First-principles data

Calculations on Ba4SiGeS4Se4 [Pm] with DFT-HSE06 yield a calculated bandgap energy of 3.2 eV. Calculations on Zn₃Ga₂Se₆ [R3, #146] (+2% [0001] uniaxial strain) with SG4 yield a calculated bandgap energy of 1.2 eV. Calculations on Ba₂SiO₄ [Fddd, #70] (at the lattice parameters of Sr₂SiO₄) with r2SCAN+D3(BJ)-ATM yield a calculated bandgap energy of 5.1 eV. Calculations on ScZrCdZn [P4mm] with TM yield a calculated bandgap energy of 0.0 eV. Calculations on ordered ZnS₀.₅Se₀.₅ [I4̄2d, #122] with DD-PBE0 yield a calculated bandgap energy of 2.9 eV. Calculations on BeHg₃Te₄ [I4̄2m, #121] with TPSSh yield a calculated bandgap energy of 0.7 eV. As measured, GeI2 (P-3m1) has a band gap of 2.59 eV (optical measurement). Calculations on CdI2-type GeI₂ [P3̄m1, #164] with rev-vdW-DF2 yield a calculated bandgap energy of 1.9 eV. With DFT-HSE06, we obtain for MgCd3S3Se [P3m1] a calculated bandgap energy of 2.0 eV. With WC, we obtain for TiMo₇ [P4/mmm, #123] (under biaxial strain of -2% in the (001) plane) a calculated bandgap energy of 0.0 eV. With r2SCANh, we obtain for stannite CuZn₂InS₄ [I4̄2m, #121] (+2.4% [110] uniaxial strain) a calculated bandgap energy of 1.9 eV. Calculations on Ag2VPO6 [C2/m] (+2% biaxial strain in the (010) plane) with GLLB-SC yield a calculated bandgap energy of 3.4 eV. Calculations on CsAuF₆ [R3̄, #148] (-3% equibiaxial strain in (101̄0), other strain components zero) with DFT-PBEsol yield a calculated bandgap energy of 2.4 eV. With DFT-r2SCAN, we obtain for In₂Ga₂As₃Sb [R3m, #160] a calculated bandgap energy of 0.0 eV. Calculations on AlBP2 [Pmn21] with DFT-HSE06 yield a calculated bandgap energy of 1.3 eV. Calculations on Ta₃In [P4/mmm, #123] with GAM yield a calculated bandgap energy of 0.0 eV. Calculations on Ir₄Co [R3̄m, #166] with HISS yield a calculated bandgap energy of 0.0 eV.